RhSbS (space group P213, #198) by QSGW with the vertex -> band gap by QSGW with the vertex 1.38 eV, least direct gap by QSGW with the vertex 1.71 eV
LiCaBi (space group Pnma) by QSGW with the vertex -> band gap by QSGW with the vertex 1.43 eV, least direct gap by QSGW with the vertex 1.46 eV
AuSiP (space group R3m, #160) by QSGW with the vertex -> band gap by QSGW with the vertex 1.59 eV, least direct gap by QSGW with the vertex 2.01 eV
zirconium triselenide (space group P21/m, #11) by QSGW with the vertex -> band gap by QSGW with the vertex 1.37 eV, least direct gap by QSGW with the vertex 1.59 eV; vs measured: band gap = 1.1 eV (single crystal, 295 K, optical absorption)
Sc2HfO5 (space group Pnma, #62) by QSGW with the vertex -> band gap by QSGW with the vertex 5.86 eV, least direct gap by QSGW with the vertex 5.86 eV
In2GeSe (space group I-42d) by QSGW with the vertex -> band gap by QSGW with the vertex 0.54 eV, least direct gap by QSGW with the vertex 0.54 eV
Sr2ScSbO6 (space group P21/c) by QSGW with the vertex -> band gap by QSGW with the vertex 7.30 eV, least direct gap by QSGW with the vertex 7.30 eV
YAlCO (space group P63mc, #186) by QSGW with the vertex -> band gap by QSGW with the vertex 2.76 eV, least direct gap by QSGW with the vertex 3.66 eV
ordered Mg0.25Cd0.5Zn0.25Te (space group I-4, #82) by QSGW with the vertex -> band gap by QSGW with the vertex 2.53 eV, least direct gap by QSGW with the vertex 2.53 eV
In3PTe3 (space group Pmn21, #31) by QSGW with the vertex -> band gap by QSGW with the vertex 0.86 eV, least direct gap by QSGW with the vertex 0.86 eV
chalcopyrite Ga0.5Al0.5As by QSGW with the vertex -> band gap by QSGW with the vertex 2.40 eV, least direct gap by QSGW with the vertex 2.40 eV
ordered Mg0.5Hg0.25Zn0.25S (space group I-42m, #121) by QSGW with the vertex -> band gap by QSGW with the vertex 3.49 eV, least direct gap by QSGW with the vertex 3.49 eV